{"compound": "VRh₄Zn₂Sn", "space_group": "#123", "method": "DFT (r2SCAN)", "mean local plus induced spin moment per V atom [μ_B]": 1.42}
{"compound": "LiTiBr₄", "space_group": "#10", "method": "r2SCAN+U+rVV10", "Ti quadrupolar coupling magnitude [MHz]": 30.3, "Ti NQR frequency ν_NQR (highest line) [MHz]": 6.49}
{"compound": "ScZr₃Fe₈", "space_group": "#160", "method": "DFT (r2SCAN)", "formation energy [eV/atom]": -0.2}
{"compound": "Ta₂VW₅", "space_group": "#139", "method": "DFT (r2SCAN)", "computed band-gap energy (incl. SOC) [eV]": 0.00}
{"compound": "CuScSnS3", "space_group": "P21/m", "method": "DFT (r2SCAN)", "minimum copper–sulfur bond distance d_min [angstrom]": 2.32, "minimum scandium–sulfur bond distance d_min [angstrom]": 2.53, "minimum tin–sulfur bond distance d_min [angstrom]": 2.86}
{"compound": "Te₆O₁₁Cl₂", "space_group": "#63", "method": "r2SCAN+rVV10 shifted to the HSE06 gap", "n∞": 2.22, "clamped-ion dielectric permittivity ε(∞)": 4.93, "refractive index at a wavelength of 589 nm": 2.31, "birefringence in the long-wavelength limit": 0.087, "refractive-index anisotropy at 589 nm": 0.103, "Abbe coefficient": 19}
{"compound": "Ag3AuSeS", "space_group": "I213", "method": "hybrid DFT (HSE06)", "computed Eg^dir [eV]": 1.01, "computed band-gap energy (incl. SOC) [eV]": 1.02, "computed smallest direct gap including spin–orbit coupling (SOC) [eV]": 1.02}
{"compound": "RhIrO₄", "space_group": "#65", "method": "DFT (r2SCAN)", "unsigned on-site spin magnetic moment (Ir, w/ SOC) [μ_B]": 0.12}
{"compound": "Ca2Cu3InGa4", "space_group": "P-4m2", "method": "DFT (r2SCAN)", "electric field gradient Vzz at Ca [×10²¹ V/m²]": 1.40, "asymmetry parameter η of the Ca EFG tensor": 0.31, "Ca quadrupolar coupling magnitude [MHz]": 1.38, "Ca NQR frequency ν_NQR (highest line) [MHz]": 0.293, "electric field gradient Vzz at In [×10²¹ V/m²]": -3.88, "asymmetry parameter η of the In EFG tensor": 0.00}
{"compound": "Fe₂SbSe₃", "space_group": "#6", "method": "DFT (r2SCAN)", "average net Bader charge per Fe atom [e]": 0.79, "average net Bader charge per Sb atom [e]": 0.31, "average net Bader charge per Se atom [e]": -0.63}
{"compound": "Rb₃PaSe₈", "space_group": "#121", "method": "r2SCAN+rVV10", "4p-projected electron count per Rb site in the occupied bands": 6.0, "occupied Rb 4p band center relative to the valence band maximum [eV]": -10.90, "6d-projected electron count per Pa site in the occupied bands": 2.8, "5f-projected electron count per Pa site in the occupied bands": 1.7, "occupied Pa 5f band center relative to the valence band maximum [eV]": -1.47, "4p-projected electron count per Se site in the occupied bands": 4.4}
{"compound": "FeCo2Ir", "space_group": "P4/mmm", "method": "DFT (r2SCAN)", "minimum cobalt–iridium bond distance d_min [angstrom]": 2.52, "minimum iron–cobalt bond distance d_min [angstrom]": 2.52}
{"compound": "Sr₃Pd₄Bi₂Sb₂", "space_group": "#164", "method": "r2SCAN+rVV10", "minimum palladium–bismuth bond distance d_min [angstrom]": 2.75, "minimum palladium–antimony bond distance d_min [angstrom]": 2.77, "minimum strontium–palladium bond distance d_min [angstrom]": 3.11}
{"compound": "La₂Cu₄Ge₃As", "space_group": "#99", "method": "DFT (r2SCAN)", "L* (CIELAB colour)": 76, "CIE 1976 a* coordinate": -2, "CIELAB b*": -2, "colour coordinate C* (CIELAB)": 2}
{"compound": "Hf₂Ti₄In₂N", "space_group": "#139", "method": "DFT (r2SCAN)", "normalized volume derivative of the magnetic moment, (V/M)(dM/dV)": 2.74, "B [GPa]": 122}
{"compound": "CsReCl₆", "space_group": "#15", "method": "r2SCAN+rVV10", "net magnetization [μB/atom]": 0.2}
{"compound": "In₃Sn₂Bi", "space_group": "#11", "method": "DFT (r2SCAN)", "ε1 at 633 nm": -31, "ε″(633 nm)": 29}
{"compound": "NiZnGe", "space_group": "P4/nmm", "method": "DFT (r2SCAN)", "N_3d(EF) of Ni in states/(eV·Ni atom)": 0.71, "N_3d(EF) of Zn in states/(eV·Zn atom)": 0.015, "N_4s(EF) of Ge in states/(eV·Ge atom)": 0.043, "N_4p(EF) of Ge in states/(eV·Ge atom)": 0.53}
{"compound": "LiEu₂Ge₃", "space_group": "#58", "method": "DFT (r2SCAN)", "abs. cross section per particle volume (small sphere in water, 400–700 nm) [μm²/μm³]": 12, "abs. cross section per particle volume (small sphere in water, 700–1350 nm) [μm²/μm³]": 6.1}
{"compound": "Ni₅PdPt₆", "space_group": "#65", "method": "DFT (r2SCAN)", "resistivity–mean free path product along the worst axis [×10⁻¹⁶ Ω m²]": 8.95, "degree of transport spin polarisation [%]": 20}
{"compound": "Ca₃Ti₂Si₄O₁₄", "space_group": "#15", "method": "hybrid DFT (HSE06)", "max abs(m) in Ti atomic spheres [μ_B]": 0.68}
{"compound": "Rb₂PdBr₂Cl₂", "space_group": "#65", "method": "r2SCAN+rVV10 shifted to the HSE06 gap", "refractive index n along [100] at λ = 589 nm": 1.95, "RI at 589 nm (along b)": 1.85, "refractive index nc at 589 nm": 1.64}
{"compound": "olivine LiFePO₄", "method": "r2SCAN+U", "bulk elastic modulus [GPa]": 100, "measured": "bulk modulus = 99 GPa (olivine, powder, 300 K, equation of state from X-ray diffraction)"}
{"compound": "Rb3CmO4", "space_group": "P2/c", "method": "DFT (r2SCAN)", "2p-projected electron count per O site in the occupied bands": 4.9, "occupied O 2p band center relative to the valence band maximum [eV]": -2.17}
{"compound": "CaRhIrGa₂", "space_group": "#119", "method": "DFT (r2SCAN)", "DOS at EF with SOC [per eV per atom]": 0.23}
{"compound": "MnPd₃Zn", "space_group": "#63", "method": "DFT (r2SCAN)", "N_3d(EF) of Mn in states/(eV·Mn atom)": 0.16, "N_4d(EF) of Pd in states/(eV·Pd atom)": 0.16, "N_3d(EF) of Zn in states/(eV·Zn atom)": 0.006}
{"compound": "NaCaTmF₆", "space_group": "#143", "method": "DFT (r2SCAN)", "formation energy [eV/atom]": -4.1}
{"compound": "CaAg₂NpCl₈", "space_group": "#10", "method": "r2SCAN+rVV10", "effective hole mass parallel to b [m_0]": 1.1, "hole effective mass at 3° from [101] [m_0]": 3.0}
{"compound": "Sc₂Mn₂Si₂C", "space_group": "#12", "method": "DFT (r2SCAN)", "net magnetization [μB/atom]": 0.0}
{"compound": "Eu₂NiMnO₆ double perovskite", "method": "r2SCAN+U", "volume [Å3/atom]": 11}
{"compound": "K₂Ce₂MgSe₆", "space_group": "#12", "method": "r2SCAN+rVV10 shifted to the HSE06 gap", "refractive index at 589 nm normal to the ab plane": 2.46, "RI at 589 nm (along b)": 3.18, "refractive index n along [100] at λ = 589 nm": 3.21}
{"compound": "Ca₃CuAl₄", "space_group": "#59", "method": "DFT (r2SCAN)", "D(EF) [per eV per atom]": 0.46}